1. PdRuGe$_{2}$ in P2$_{1}$, (100) facet, film 9.7 angstroms in thickness: PBE electron work function 4.42 eV
2. Hf$_{6}$CN$_{3}$ in Pm, Zr substitutional on Hf (site 1 of 6), doped with 16.7% zirconium: r2SCAN+rVV10 DOS within ~0.4 eV of E$_{F}$ 0.393 states/eV per atom
3. Zn$_{5}$S$_{2}$Se$_{2}$Te in Imm2, (010) facet, film 8.0 angstroms in thickness: PBEsol mean NN distance 2.358 angstrom, distance between the top and bottom atomic planes of the slab 6.867 angstrom, min. internuclear distance 2.259 angstrom
4. Mo2SSe3 in P-6m2, P substituting for S, 1 in 6: PBE+D3(BJ) ΔE$_{sub}$ 1.54 eV
5. Pb$_{3}$SnSe$_{4}$ in Pm-3m: r²SCAN (remark: doubtful: it includes the strain energy of another functional's geometry) enthalpy of mixing ΔH$_{mix}$ from the Fm-3m end members PbSe and SnSe 5.908 meV per atom
6. K$_{5}$CsCl$_{6}$ in C2/m: HSE06@PBE theoretical maximum bandgap in the neighbourhood of the Fermi energy 6.270 eV, theoretical energy gap between occupied and unoccupied states 6.270 eV
7. HfHgO3 in R32: MACE-MPA-0 (machine-learned potential) E$_{f}$ -2.30 eV/atom
8. GaInAl₁₀N₁₂ in C2/m, No. 12: PBE0 (remark: doubtful: it includes the strain energy of another functional's geometry) enthalpy of mixing ΔH$_{mix}$ from the C2/m end members Al$_{5}$InN$_{6}$ and Al$_{5}$GaN$_{6}$ 5.990 meV per atom
9. L12 AuPd$_{3}$: EAM (force field) bulk modulus 182 GPa
10. Zn$_{3}$Cd$_{2}$S$_{3}$Se$_{2}$ in R3m: PBEsol Debye temperature from elastic constants 254.7 K
11. Cs$_{2}$SBr$_{3}$I$_{3}$ in R3m: PBEsol E$_{f}$ -0.94 eV/atom
12. Al$_{5}$Sb$_{2}$As$_{3}$ in Cm: PBEsol harmonic mean of the directional hole effective masses 0.319 m0
13. NbSb$_{2}$ in C2/m: PBEsol cell volume per atom 22.2 Å³/atom; vs lab value: volume 22.25 Å³/atom (130 K, diffraction)
14. BiSbSeTe$_{2}$ in R3m: r2SCAN+rVV10 (remark: doubtful: it includes the strain energy of another functional's geometry) E$_{f}$ -0.24 eV/atom
15. Ga$_{3}$AlLi$_{4}$O$_{8}$ in P1: SevenNet-l3i5 (machine-learned potential) v$_{t}$ (polycrystal) 3.567 km/s, Debye temperature from elastic constants 530.7 K
16. CuAu-ordered Ga$_{2}$PAs, Sb substitutional on As, sublattice concentration 1/8: PBEsol theoretical maximum bandgap in the neighbourhood of the Fermi energy 0.829 eV, theoretical energy gap between occupied and unoccupied states 0.829 eV; vs lab value: undoped Ga2PAs (alloy, F-43m): band gap 2.0 eV (300 K)
17. Al$_{5}$Ni$_{3}$ in C2/m, neutral vacancy on the Al sublattice (next to 7 Al and 5 Ni), periodic cell with 32 atoms: PBEsol average outward movement of the atoms coordinating the defect site -0.043 angstrom, max. displacement of host atoms 0.850 angstrom
18. ZrSiC$_{2}$ in R3m, (11-20) facet, film 6.6 angstroms in thickness: PBEsol EA 2.92 eV
19. Sb$_{6}$STe$_{8}$ in C2/m, free-standing 2D crystal, 2-layer slab: LDA ionization potential (IP) 4.84 eV
20. alpha-TiNBr in Pmmn, neutral vacancy on the Ti sublattice, relative to the pure elements, supercell of 24 atoms: PBE+D3(BJ) E$_{form}$ 10.72 eV
21. Al$_{2}$In$_{2}$PAs$_{3}$ in Amm2: PBEsol crystal density 4.533 g/cm^3, mean NN distance 2.472 angstrom, lattice parameter a 4.126 angstrom, unit-cell parameter b 8.225 angstrom, cell length c 11.64 angstrom, mean nearest-neighbour (NN) distance of indium for a coordination number of 4 2.595 angstrom
22. ReMnS$_{4}$ in P-1, free-standing 2D crystal, 2-layer slab: PBE+D3(BJ) (remark: doubtful) cleaving energy 0.47 J m⁻²
23. MgH$_{2}$MoO$_{5}$ in P-1: r²SCAN (remark: doubtful: it includes the strain energy of another functional's geometry) E$_{f}$ -2.06 eV/atom
24. TaGaCa$_{2}$O$_{6}$ in I4/m: PBEsol ω$_{max}$(Γ) of the simulation cell 848.2 cm⁻¹
25. CdAgLi$_{2}$, (110)-cut slab, ≈9 Å thick, Ag → Au substitution at the outermost Ag sites: PBEsol theoretical bandgap 0.00 eV
26. Al$_{2}$Ga$_{2}$Sr in Imm2: PET-OMAD-S (machine-learned potential) E$_{f}$ -0.34 eV/atom
27. SbTe$_{2}$I in Pmma: r²SCAN DOS within ~0.2 eV of E$_{F}$ 0.284 states/eV per atom
28. GaCuSSe in Cc, (010) facet, film 3.8 angstroms in thickness: SevenNet-0 (machine-learned potential) surface energy γ 0.28 J m⁻²
29. cinnabar HgTe, (10-10) facet, film 5.5 angstroms in thickness: PBE theoretical minimum direct band gap 0.390 eV; vs lab value: bulk HgTe (zincblende, F-43m): band gap 0.0 eV (298 K, zero-gap, direct)
30. Ir$_{2}$TiHfSi$_{4}$ in Pm, neutral vacancy on the Hf sublattice, relative to the pure elements, supercell of 32 atoms: r2SCAN+D3(BJ)-ATM E$_{form}$ 1.28 eV
31. TiHf$_{3}$Te$_{8}$ in P2/m: optB88-vdW (remark: doubtful: the average over energy may be far from the value at the Fermi level itself, and can even change the other way) DOS within ~0.4 eV of E$_{F}$ 0.318 states/eV per atom
32. SnZrS$_{2}$Se$_{2}$ in P2/m: PBE+D3(BJ) lattice parameter a 5.896 angstrom, unit-cell parameter b 3.697 angstrom, cell length c 6.481 angstrom, crystal density 5.080 g/cm^3, mean NN distance 2.619 angstrom, β (conventional cell) 91.85 degrees